We ran vdW-DF-cx on YTeCl [Pmmn, no. 59] and found that its net magnetization is 0.00 Bohr magnetons per atom.
When the (211) surface of Th3Ni3Sb4 [I-43d] (no spin) is calculated with r2SCAN+rVV10 (remark: may be polar), the E_surf is 1.57 J/m^2.
When RbNb(BO3)2 [R-3m, no. 166] is calculated with HSE06 hybrid DFT, the calculated E_gap is 3.78 eV.
We ran r2SCAN meta-GGA on He in an interstitial position in Ta2RuPtSn2 [P-4m2, no. 115] and found that its He binding energy (one added atom) is -1.17 eV, its ΔV on adding one He atom is 2.6 Å3 and its total magnetic moment of the cell with one extra He atom relative to the pristine cell is 0.00 Bohr magnetons.
When Ru: the Ru(0001) surface with 1 O, 2 Ru and 1 H added, structure 55451d is calculated with PBEsol, the ΔE vs. initial structure is -0.49 eV.
We ran r2SCAN meta-GGA on Lu5Pt2Sn [I4/mcm, no. 140] and found that its V/N is 23.9 A^3/atom.
When LaN [I4mm, no. 107] is calculated with r2SCAN meta-GGA, the V/N is 18.8 A^3/atom. In experiments on LaN (Fm-3m), the volume is 18.62 Å³/atom (diffraction).
We ran r2SCAN meta-GGA on RuAsSe [P21/c, no. 14] and found that its volumetric mass density is 7.92 g/cc, its energy relative to competing phases is -57 meV per atom and its atomisation energy per atom is 4.44 eV/atom. Experiment gives RuAsSe (P21/c) a density of 8.11 g/cm³ (arsenopyrite type, 298 K, X-ray density).
We ran DFT (PBE) on Sc3Re [Fm-3m] and found that its net magnetization is 0.00 Bohr magnetons per atom.
We ran r2SCAN+rVV10 on YAsSe(001) surface [P4/nmm, no. 129] and found that its E_surf is 0.54 J/m^2.
When KHF2 [Pnnm, no. 58] is calculated with r2SCAN+rVV10, the volumetric mass density is 2.06 g/cc and the atomisation energy per atom is 3.69 eV/atom. In experiments on KHF2 (α, I4/mcm), the density is 2.37 g/cm³ (relative density).
When Bi2ThO5 [R-3m, no. 166] is calculated with r2SCAN meta-GGA, the V/N is 15.1 A^3/atom.
We ran RPBE on the (0001) surface of URuAl [P-62m] and found that its chlorine adsorption energy calculated with the RPBE functional is -2.33 eV, its RPBE Ead(OH) is -1.64 eV and its relative adsorption energy Ead(Cl) − Ead(OH) at the RPBE level is -0.69 eV.
We ran DD-r2SCANH on LiSiBO4 [R3, no. 146] and found that its calculated E_gap is 10.53 eV.
When NaTaTe2 [Cm] is calculated with r2SCAN+rVV10, the ΔEf is -0.61 eV/atom.
We ran r2SCAN meta-GGA on CaPd6Sn [Fm-3m, no. 225] and found that its energy relative to competing phases is 5 meV per atom and its density of states at the Fermi energy is 0.60 per eV per atom.